DFT results

1. CuAu-ordered InAlAs2 [P-4m2]: HSE06 calculated band gap E_g 1.5 eV
2. TlSr2Cr2OsO12 [C2/c]: HSE06 calculated band gap E_g 0.8 eV
3. KSbO3-type KBiO3: HSE06 calculated band gap E_g 2.2 eV; vs observed: KBiO3 (phase not stated): band gap = 2.04 eV
4. Zn2Ti5N4 [R-3m], NSP calculation: r2SCAN calculated band gap E_g 0.0 eV
5. Na3Ga3As4O12 [I-43d]: G0W0 with spin-orbit coupling calculated band gap E_g 6.9 eV
6. Na3CuAl4O8 [P1]: HSE06 calculated band gap E_g 2.9 eV
7. Ni5Pt6 [P1]: r2SCAN calculated band gap E_g 0.0 eV
8. Mg7Cd3O10 [P4/mmm]: HSE06 calculated band gap E_g 1.5 eV
9. wurtzite CdSe [P63mc]: r2SCAN+rVV10 calculated band gap E_g 1.1 eV; vs observed: band gap = 1.74 eV (α, 298 K)
10. Ce2Y2UO10 [R-3m]: r2SCAN calculated band gap E_g 1.7 eV
11. NbCu3Po4 [P-43m]: HSE06 calculated band gap E_g 1.2 eV
12. AcAsS [P21/m]: HSE06 calculated band gap E_g 0.0 eV
13. BeO [P63mc]: HSE06 calculated band gap E_g 9.5 eV; vs observed: BeO (wurtzite, P63mc): band gap = 10.6 eV
14. Pd3Cu2Au4Sn [R-3m]: r2SCAN+rVV10 calculated band gap E_g 0.0 eV
15. K2PbSnI2Cl4 [P21/c]: G0W0 with spin-orbit coupling calculated band gap E_g 2.7 eV
16. InAlP2 [Pmn21]: HSE06 calculated band gap E_g 2.0 eV; vs observed: Al0.5In0.5P (alloy, F-43m): smallest direct gap = 2.61 eV (film, 6e+17 carriers per cm³, p-type cladding layer in laser structure, photoreflectance)
17. Ag4PbMg13In2Te20 [I-4]: HSE06 calculated band gap E_g 0.9 eV
18. CoSiTe [Pbca]: r2SCAN+rVV10 calculated band gap E_g 0.3 eV
19. UB4O8 [C2/c]: HSE06 calculated band gap E_g 3.3 eV
20. RbAcTa2O7 [P4/mmm]: HSE06 calculated band gap E_g 3.9 eV
21. AcBi12Sc11O36 [P1]: r2SCAN calculated band gap E_g 2.8 eV
22. Zn3OF4 [Cmcm]: DD-r2SCANH with spin-orbit coupling calculated band gap E_g 7.1 eV
23. orthorhombic CaGe2O5: HSE06 calculated band gap E_g 4.9 eV
24. V2SiO4 [Imma]: r2SCAN calculated band gap E_g 1.6 eV
25. scheelite-type BaWO4 [I41/a]: DD-RSH-CAM with spin-orbit coupling calculated band gap E_g 8.2 eV
26. MgIn10Se8S8 [R-3m]: r2SCAN+rVV10 calculated band gap E_g 0.6 eV
27. TlInCl2 [Amm2]: HSE06 calculated band gap E_g 2.0 eV
28. SnO [P63mc]: r2SCAN calculated band gap E_g 1.6 eV; vs observed: SnO (P4/nmm): band gap = 0.7 eV
29. CaZnPbAs2 [R-3m]: HSE06 calculated band gap E_g 0.4 eV
30. MnHf3Se7 [C2/m]: HSE06 calculated band gap E_g 1.1 eV
31. wadsleyite (Mg2SiO4) [Imma]: DD-r2SCANH calculated band gap E_g 8.8 eV; vs observed: Mg2SiO4 (forsterite, Pnma): band gap = 8.8 eV
32. BaLuAgSe3 [Cmcm]: HSE06 calculated band gap E_g 2.1 eV